First-principles data

## CoPd (C2/m, no. 12), under biaxial strain of -0.5% in the (100) plane
PBE results
volume per atom: 13.3 A^3/atom

## BaSrTi2O6 (P4/mmm), P4/mmm order with 33% unlike pairs
PBEsol results
volume per atom: 12.2 A^3/atom

## ordered In<sub>0.25</sub>Ga<sub>0.5</sub>Al<sub>0.25</sub>Se (P3m1, no. 156)
PBE+D3(BJ) results
volume per atom: 25.6 A^3/atom

## Ba2Bi2O2Se3 (C2/m), -1.5% uniaxial strain along [010]
PBEsol results
volume per atom: 26.0 A^3/atom
lab value: unstrained Ba2Bi2O2Se3 (P21/c): volume 26.45 Å³/atom (295 K, diffraction)